First-principles data

When PbVNAs (P3m1, No. 156) is calculated with PET-OMat-S (machine-learned potential), the formation energy from the elements is -0.15 eV/atom.

When MoGa (Cmcm, No. 63) is calculated with PBEsol, the calculated band gap is 0.00 eV.

When PtAg₄ (Im3̄m, No. 229) is calculated with r2SCAN, the mean atomic volume is 22.2 Å^3/atom.

When BaPbHf₂O₆ (Pmm2, No. 25) is calculated with MACE-MPA-0 (machine-learned potential), the lowest zone-center optical phonon frequency (negative if imaginary) is 28.86 1/cm.

When HfSi₅C₆ (P3m1, No. 156) is calculated with SevenNet-0 (machine-learned potential) (remark: without LO-TO splitting), the highest-frequency Γ mode without LO–TO splitting is 852 1/cm.

When GeSi₂N₄ (Pm, No. 6) (+1.6% uniaxial strain along [001], other dimensions held) is calculated with HSE06@PBE, the calculated direct gap E_g,dir is 5.171 eV.

When ditantalum silicide (I4/mcm, No. 140) is calculated with PBEsol, the formation energy from the elements is -0.60 eV/atom. Experimentally, it has a formation enthalpy of -127 kJ/mol (298 K).

We ran HSE06@PBE on Zr₃SiO₈ (Immm, No. 71) and found that its calculated direct gap E_g,dir is 4.416 eV.

We ran r2SCAN on LuCoMnO₄ (R3m, No. 160) and found that its net spin moment is 1.00 μB/atom.

We ran PBEsol on hexagonal lanthanum trichloride and found that its calculated band gap is 4.03 eV. When it is measured, the band gap is 7.0 eV.

We ran LDA on La₂ScAlO₆ (C2/m, No. 12) (+3% biaxial strain in the (100) plane) and found that its conduction-band effective mass is 0.88 m₀.

When Zr2Se3Te (Cm) (+1% biaxial strain in the (100) plane, other dimensions held) is calculated with LDA, the calculated band gap is 0.00 eV.

When hcp Li (P63/mmc) is calculated with PBEsol (remark: doubtful), the average band velocity magnitude at E_F is 7.842 10⁵ m/s.

We ran PBE on a 2D slab of Sb₂SeTe₂ and found that its conduction-band effective mass is 0.10 m₀.

We ran SevenNet-l3i5 (machine-learned potential) on TaWMoAl (F4̄3m, No. 216) (remark: without LO-TO splitting) and found that its highest-frequency Γ mode without LO–TO splitting is 285 1/cm.

When Ba₂ZrTiO₆ (Pmm2, No. 25) (on the lattice of Pb2ZrTiO6) is calculated with rVV10, the calculated direct gap E_g,dir is 3.115 eV.